DFT results

r²SCAN gives the Co-Ni-Pt compound Co5NiPt3 (P31m, trigonal) a density of states within about 0.4 eV of the Fermi level of 0.868 states/eV per atom, a spin polarisation near the Fermi level of -65.36 %, a largest spin moment on one atom of 2.067 μB and an energy of mixing from Ni2Pt and Co2Pt in the P-3m1 structure of -6.965 meV/atom. EV93 gives BeZn3S2Se2 (Amm2) a mean electronic relative permittivity of 5.704 and a long-wavelength refractive index (mean over directions) of 2.388. SCAN gives B2GaN2P (I-4m2, tetragonal) (-1.5% biaxial strain in the (110) plane) a volume of 9.4 Å³/atom. SevenNet-0 (machine-learned potential) gives the titanium molybdenum ruthenium nitride TiMo2RuN2 (Imm2, orthorhombic) a lowest optical phonon at the zone centre (negative if imaginary) of 52.93 cm⁻¹. r²SCAN predicts that RbMgH2F (P4/mmm) (+1.5% uniaxial strain along [110]) (remark: without LO-TO splitting) has a top optical phonon of 1060 cm-1. Measurements on Li2O (Fm-3m) find a volume of 8.26 Å³/atom (diffraction). GGA-PBEsol predicts that the lithium oxide Li2O (P42/mnm, tetragonal) has a volume of 9.4 Å³/atom. HSE06+D3(BJ) gives BSe (R-3m, rhombohedral) (-2% biaxial strain in the (0001) plane) a calculated band gap of 2.89 eV. GFN1-xTB (tight binding) gives AlAs2B4P3 (R3m, rhombohedral) (at 3 GPa) a lowest optical phonon at the zone centre (negative if imaginary) of 39.97 cm⁻¹. r²SCAN predicts that C3CaCd2N6 (C2/m, monoclinic) has a density of 3.896 g/cm³, a mean distance to the nearest neighbour of 1.523 Å, a lattice constant a of 6.218 Å, a lattice constant b of 10.76 Å, a lattice constant c of 5.326 Å and a β of the conventional cell of 112.9 °. HSE gives the rubidium barium phosphide RbBaP (P63/mmc, hexagonal) a density of 4.284 g/cm³, a mean distance to the nearest neighbour of 3.361 Å, a lattice constant a of 5.648 Å, a lattice constant c of 7.120 Å and a mean distance from the P site to its 11 nearest neighbours of 3.563 Å. r2SCAN-L predicts that Al3N2P (P3m1) (+1.5% shear strain between [0001] and [11-20]) has a density of states within about 0.4 eV of the Fermi level of 0.036 states/eV per atom, an energy relative to the unstrained cell of 0.582 meV/atom and a shear stress of 0.978 GPa. HISS gives Cu2HgSe3SnTe (Cm, monoclinic) a volume of 25.9 Å³/atom. MACE-MPA-0 (machine-learned potential) predicts that the aluminum bismuth oxide AlBiO2 (C2/m, monoclinic) has a volume of 14.1 Å³/atom. HSE gives B2 LuZn a density of states within about 0.4 eV of the Fermi level of 0.540 states/eV per atom and a highest zone-centre vibration of the computed cell of 140.6 cm⁻¹. When NY (Fm-3m) is measured, the band gap is 1.5 eV. TASK gives rock-salt NY (Fm-3m, cubic) a calculated band gap of 1.07 eV. r²SCAN gives the barium strontium oxide BaSr3O8 (Immm, orthorhombic) a density of 4.990 g/cm³, a mean distance to the nearest neighbour of 1.860 Å, a lattice constant a of 5.119 Å, a lattice constant b of 6.729 Å, a lattice constant c of 10.21 Å and a mean distance from Ba to its 10 nearest neighbours of 2.695 Å. GGA-PBEsol gives the K-Na-Sr-Sn compound KNaSrSn (F-43m, cubic) a calculated band gap of 0.81 eV. HSE gives inverse perovskite InLa3O (+2.25% uniaxial strain along [110]) a lowest optical phonon at the zone centre (negative if imaginary) of 79.21 cm⁻¹. r²SCAN gives the strontium hafnium oxide SrHfO3 (Cmcm, orthorhombic) (-1.5% biaxial strain in the (010) plane) a volume of 13.4 Å³/atom. r²SCAN predicts that the Hf-Ta-Ir compound HfTaIr2 (Pm, monoclinic) has an energy of formation of -0.82 eV/atom. rSCAN gives CMo2N3Ti2 (Imm2, orthorhombic) (remark: doubtful: it includes the strain energy of another functional's geometry) an energy of formation of -0.99 eV/atom. When unstrained FeSi (cubic B20, P213) is measured, the highest zone-centre phonon is 436 cm⁻¹ (Raman scattering). GGA-PBEsol gives ε-FeSi (P213) (+3% biaxial strain in the (001) plane) (remark: without LO-TO splitting) a top optical phonon of 462 cm-1. Measurements on CSi (R3m) find a volume of 10.36 Å³/atom (diffraction). GGA-PBEsol predicts that CSi (Ama2, orthorhombic) has a volume of 11.1 Å³/atom. r²SCAN gives Mg2SeTe (R3m, rhombohedral) (-1.2% biaxial strain in the (0001) plane) a volume of 29.3 Å³/atom.